Computed values

When a (11-20)-oriented Zn5SSe3Te surface (space group R3m, #160) (4.0 Å film) is calculated with GAM, the electron affinity is 3.2 eV.

We ran r²SCAN on a neutral Hf antisite on the Zn site (Hf_Zn) in InZnHf4C2 (space group P-6m2, #187) (32-atom cell, from the pure elements) and found that its defect formation energy is 0.4 eV.

When MgCaGe (space group Pnma, #62) is calculated with PET-OMat-S+D3(BJ) (machine-learned potential), the volume is 22 Å³ per atom.

We ran HSE06 on a (010)-oriented PtSbSe surface (space group Pmn2_1, #31) (20.7 Å film) and found that its calculated band gap is 0.0 eV.

When a (110)-oriented FeVTa2 surface (space group Fm-3m, #225) (8.7 Å film) is calculated with MS0, the density of states within about 0.2 eV of the Fermi level is 0.952 states/eV per atom.

When K2RbP (space group Fm-3m, #225) is calculated with r²SCAN (remark: doubtful), the hole mass (harmonic mean over directions) is 1.163 m_e.

When Br substituting for O in ferroelectric LiNbO3 (space group R3c) (1 in 24) is calculated with r²SCAN, the substitution energy is 5.0 eV.

When a neutral Rh monovacancy (V_Rh) in Ga3NiRh2Hf3 (space group P31m, #157) (27-atom cell, from the pure elements) is calculated with HSE06 (remark: doubtful: it includes the strain energy of another functional's geometry), the defect formation energy is 3.0 eV.

When a (001)-oriented NaCl-type ThN surface (12.8 Å film) is calculated with HISS, the work function is 1.8 eV. As measured, ThN (Fm-3m) has a work function of 3.1 eV.

When a neutral Ni vacancy in TiCo2NiSi5 (space group P3m1) (36-atom cell) is calculated with HSE12s, the density of states within about 0.4 eV of the Fermi level is 0.282 states/eV per atom.

We ran r²SCAN+D3(BJ) on a sheet of NbTi2Sn2S10 (space group C2/m) (2 layers) and found that its mean distance to the nearest neighbour is 2.439 Å, its height between the outermost atoms is 8.809 Å and its mean spacing of the layers is 5.810 Å.

We ran vdW-DF2 on a neutral Hf monovacancy (V_Hf) (next to 6 C) in Zr3Hf3C4N2 (space group P-3m1, #164) (36-atom cell) and found that its density of states within about 0.4 eV of the Fermi level is 0.196 states/eV per atom.

We ran BEEF-vdW on Br-site S (S_Br) (3-fold site) in Li2Cs3Br5 (space group Cm, #8) (1 in 15) and found that its net spin moment of the cell is 1.001 μB and its largest spin moment on one atom is 0.488 μB.

We ran MACE-MPA-0 (machine-learned potential) on InAu2La (space group P6_3/mmc, #194) and found that its lowest optical phonon at the zone centre (negative if imaginary) is 36.82 cm⁻¹.

When a (10-11) thin film of Bi3SnAu3 (about 14 Å thick (on the ordered crystal's own axes), with As for the outermost Bi) is calculated with HSE06 (remark: doubtful), the density of states within about 0.2 eV of the Fermi level is 0.313 states/eV per atom.

When the (110) surface of Ca3PbH2 (space group Cmcm) (20.8 Å film) is calculated with HSE06, the ionization potential is 3.1 eV.

We ran HSE06 on a (001) thin film of CuAu2 (about 11 Å thick, with Ag for the outermost Au) and found that its calculated band gap is 0.0 eV.

We ran SevenNet-0 (machine-learned potential) on Ni2SnSb (space group Pmmn) and found that its energy of formation is -0.3 eV per atom.

We ran GGA-PBEsol on a (10-11)-oriented ZnPd6La2 surface (space group P-3m1, #164) (7.6 Å film) and found that its work function is 3.1 eV.

We ran GGA-PBEsol on VTi2Si3 (space group Amm2, #38) and found that its elastic Debye temperature is 595.7 K.

When Sn2Co (space group I4/mcm, #140) is calculated with SG4, the density of states within about 0.4 eV of the Fermi level is 0.532 states/eV per atom.

We ran r²SCAN on Lu2Si2O7 (space group P43212) and found that its lattice constant a is 6.556 Å, its lattice constant c is 11.95 Å, its density is 6.699 g/cm³, its mean distance to the nearest neighbour is 1.726 Å and its mean distance from Lu to its 7 nearest neighbours is 2.286 Å. In experiments on it, a = 6.562, c = 11.954 Å (293 K, diffraction). In experiments on Lu2Si2O7 (type C (monoclinic), C2/m), the density is 6.1 g/cm³ (powder, X-ray density).

When Sn6SiGe3 (space group R3m, #160) is calculated with PET-OMAD-S (machine-learned potential), the bulk modulus is 47 GPa.

When PbSe2 (space group I4/mcm, #140) is calculated with r²SCAN, the volume is 27 Å³ per atom.

We ran r²SCAN on Ir5W4Ta (space group P4/mmm, #123) and found that its energy of formation is -0.4 eV per atom.

We ran HSE06 on Hf-site W (W_Hf) (3-fold site) in Hf3Sc2N4 (space group P-3m1, #164) (1 in 12) and found that its density of states within about 0.4 eV of the Fermi level is 0.199 states/eV per atom.

When a (11-20)-oriented Ga2Cu2ScMg surface (space group P-3m1, #164) (10.6 Å film) is calculated with HISS+SOC, the calculated band gap is 0.0 eV.

When a (11-20)-oriented AlGaSe3 surface (space group R3c, #161) (12.9 Å film) is calculated with r²SCAN (remark: doubtful: the cells may differ in a second way, such as a distortion that only some of them made, so their differences needn't come from the stated change), the ionization potential is 6.4 eV.

We ran vdW-DF3-opt2 on the (110) surface of Ta2WAl (space group P4/mmm) (9.4 Å film) and found that its work function is 5.1 eV.

When Pd2Ni3Rh (space group P4/mmm, #123) is calculated with GGA-PBEsol (remark: doubtful), the net moment is 0.6 μB per atom.

When Hf3TaSiGe (space group Aem2) is calculated with r²SCAN, the elastic Debye temperature is 378.5 K.

We ran HSE06 on La-site Na (Na_La) (site 1 of 2) in alpha-W2La2O9 (1 in 4) and found that its calculated widest gap near the Fermi level is 2.312 eV, its calculated gap between filled and empty levels is 2.266 eV, its net spin moment of the cell is 0.000 μB and its largest spin moment on one atom is 0.785 μB.